Calculated properties

With r²SCAN+rVV10, we obtain for rock-salt barium polonide an energy of the zinc blende (B3) polymorph relative to this phase of 389 meV atom⁻¹. Calculations on rhombohedral Al2 C1 N1 O1 Sc1 in R3m with AFQMC on the volume (against r²SCAN) yield an auxiliary-field quantum Monte Carlo correction to the volume of 0.4 %. With HSE06 hybrid DFT, we obtain for monoclinic Ba1 Fe4 Mg1 O7 in Cc a volume of 13 Å^3/atom. With r2SCAN meta-GGA, we obtain for orthorhombic Zn4Si2O7(OH)2·H2O in Imm2 a magnetic moment of 0.0 μB/atom. With r²SCAN+U+rVV10, we obtain for monoclinic O5 P1 W1 in P2_1 a density of 5.17 g/cm³ and an energy above the lowest-energy combination of other phases of -12 meV atom⁻¹. With r2SCAN meta-GGA, we obtain for the (20-1) monoclinic C3 Tb2 W2 surface in C2/m a work function φ of 2.4 eV. Calculations on RbAuTe in Pmma with r²SCAN+rVV10 yield a ΔEf of -0.7 eV per atom. With r2SCAN meta-GGA, we obtain for tetragonal manganese distannide in I4/mcm a calculated band gap of 0.0 eV. With r2SCAN meta-GGA, we obtain for C36 TiCo2 in P63/mmc a K0 of 172 GPa. With r²SCAN+U, we obtain for monoclinic manganese molybdate in C2/c a volume of 14 Å^3/atom. In experiments on MnMoO4 (C2/m), the volume is 14.23 Å³/atom (diffraction). Calculations on the (01-15) rhombohedral Er1 Mg3 Ni8 surface in R3m (no spin) with r2SCAN meta-GGA yield a specific surface energy of 1.9 J m⁻². Calculations on beta-FeMoO4 in C2/m with r²SCAN+U+rVV10 yield a magnetic moment of 0.0 μB/atom.